| Compound | Space group | System | Theory | Remark | Highest Γ-point phonon frequency [cm^-1] | expt. |
|---|---|---|---|---|---|---|
| hcp Mg | P63/mmc | -2.4% biaxial strain in the (11-20) plane | PBE | without LO-TO splitting | 262 | unstrained Mg (hcp, P63/mmc): highest zone-centre phonon = 7.23 THz (290 K, Γ3+ mode, from force-constant fit to measured phonon data) |
| zinc-blende GaSb | F-43m | on the lattice of GaBi | r2SCAN | without LO-TO splitting | 194 | unstrained GaSb (zinc blende, F-43m): highest zone-centre phonon = 225.6 cm⁻¹ (Raman scattering) |
| hafnium monosilicide | Cmmm, No. 65 | - | r2SCAN | without LO-TO splitting | 320 | - |
| La-Ga compound LaGa₂ | P6/mmm, No. 191 | - | r2SCAN | without LO-TO splitting | 246 | - |
| Ga₃AsSb₂ | I4̄m2, No. 119 | -2.4% [001] uniaxial strain | MACE-MPA-0+D3(BJ) (machine-learned potential) | without LO-TO splitting | 236 | - |
| ordered LiTa₀.₅Nb₀.₅O₃ | Cm, No. 8 | - | MACE-MPA-0 (machine-learned potential) | without LO-TO splitting | 880 | - |
| In3PAs2 | I-4m2 | - | PBEsol | without LO-TO splitting | 297 | - |
| AlZrCN | P4/mmm, No. 123 | (001) plane strained biaxially by +0.75% | PET-OMAD-S (machine-learned potential) | without LO-TO splitting | 590 | - |
| GaBPSb | R3m, No. 160 | - | PBE | without LO-TO splitting | 821 | - |
| ScSbSe₂Te | - | sheet, in-plane εxx = εyy = +0.5% | PET-OMat-S+D3(BJ) (machine-learned potential) | without LO-TO splitting | 266 | - |
| Sr2TiFeO6 | P4/mmm | - | PET-OMat-S (machine-learned potential) | without LO-TO splitting | 701 | - |
| ordered Mg₀.₅Zn₀.₅GeO₃ | R3, No. 146 | - | rigid-ion Morse (force field) | without LO-TO splitting | 865 | - |